DFT results

Task: estimate the r²SCAN result for the (001) surface of Li2Pt8Cu5 in P2/m, #10.
Answer: surface energy 0.8 J/m²

Q: What does vdW-DF3-opt2 give for ZrTa3S2 in P4/nmm (no spin)?
A: The energy of formation is -0.8 eV per atom.

Q: What does HSE give for Th2SnO5 in P4/nmm?
A: The energy of formation is -3.3 eV per atom.

Task: estimate the r²SCAN result for the (311) surface of Hf3WOs2N in Fd-3m, #227.
Answer: surface energy 3.0 J/m²

Q: What does r²SCAN give for the (421) surface of LuSc2WRu4 in P4/mmm, #123?
A: The work function is 3.6 eV.

Q: What does r²SCAN give for the (01-11) surface of Ba4Sr4Ca4H5F19 in P3m1?
A: The surface energy is 0.4 J/m².

Q: What does r²SCAN give for TiPt5Al in P4/mmm, #123?
A: The density is 16.03 g/cm³, the energy above competing phases is 18 meV/atom, the cohesive energy is 6.12 eV/atom and the states at Fermi level is 0.33 per eV per atom.

Task: estimate the r²SCAN result for the (110) surface of B20 CoGe.
Answer: surface energy 1.2 J/m²

Task: estimate the DD-r2SCANH with spin-orbit coupling result for BaGeF6 in R-3m, #166.
Answer: excess of the least direct gap over the band gap by DD-r2SCANH 0.00 eV

Q: What does r²SCAN give for the (01-12) surface of AgAu5 in R32, #155?
A: The work function is 4.8 eV.

Q: What does r²SCAN give for the (201) surface of Ti2TcFe in P4/mmm, #123?
A: The work function is 3.8 eV.

Task: estimate the r2SCAN+U+rVV10 result for NaCuO2 in Pmmn.
Answer: density 4.58 g/cm³ and energy above competing phases 38 meV/atom

Q: What does r2SCAN+rVV10 give for the (001) surface of Cs2AgYBr4Cl2 in I4/mmm, #139?
A: The surface energy is 0.3 J/m².

Task: estimate the r²SCAN result for Y2GaVO6 in P21/c, #14.
Answer: volume 11 Å³ per atom

Task: estimate the r2SCAN+rVV10 result for KAlTe2 in R3, #146.
Answer: bulk modulus 15 GPa

Q: What does r²SCAN give for NaHoO2 in R-3m, #166?
A: The energy of formation is -3.1 eV per atom.

Task: estimate the r2SCAN+U result for FeGaCrO4 in P4122, #91.
Answer: calculated least direct gap 2.08 eV

Q: What does r2SCAN+rVV10, for its lowest face give for Rb2Ni9In11 in R-3m, #166?
A: The surface energy is 0.14 J/m².

Q: What does r²SCAN give for Cd2ZnBeSe4 in Pmn21?
A: The density is 5.33 g/cm³ and the cohesive energy is 2.99 eV/atom.

Q: What does r2SCAN+rVV10 give for the (100) surface of HgCdTe2 in I-42d?
A: The surface energy is 0.3 J/m².

Task: estimate the r²SCAN result for Zn6Al10B in R3m, #160.
Answer: volume 15 Å³ per atom

Task: estimate the r²SCAN result for a dilute solid solution of copper in MgTi3C2N2 in P-3m1, #164.
Answer: heat of solution of Cu 2.96 eV, heat of solution of Cu at saturation 3.08 eV, change of volume by one atom of Cu 10.2 Å³ and excess of the heat at saturation over that from the element 0.11 eV

Task: estimate the r2SCAN+rVV10 result for BaTa3Se6 in P-62m, #189.
Answer: density 7.47 g/cm³, cohesive energy 5.59 eV/atom and states at Fermi level 0.36 per eV per atom

Q: What does r²SCAN give for K3Bi7O9Se3 in P63?
A: The bulk modulus is 23 GPa.

Task: estimate the HSE result for BiSb3O6 in P4332.
Answer: calculated least direct gap 3.78 eV

Q: What does r2SCAN+U give for Ba3Sr3Cu6Mn4O8S6 in P1, #1?
A: The energy of formation is -1.8 eV per atom.

Experiment gives Cu2Se (F-43m) a volume of 16.60 Å³/atom (diffraction).
Q: What does r²SCAN give for cubic Cu2Se in Fm-3m?
A: The volume is 16 Å³ per atom.

Task: estimate the r²SCAN result for Ac3O4 in P-3m1.
Answer: shear modulus 29 GPa and Young's modulus 77 GPa

Task: estimate the r²SCAN result for Sc2GaC in P63/mmc, #194.
Answer: energy of formation -0.6 eV per atom

Q: What does r2SCANh give for Bi3CuO6 in P2/m?
A: The energy of formation is -1.0 eV per atom.

Task: estimate the r²SCAN result for In2W2O7 in P21/c.
Answer: bulk modulus 48 GPa

Q: What does r²SCAN give for NdNiGe3 in I4mm, #107?
A: The bulk modulus is 101 GPa.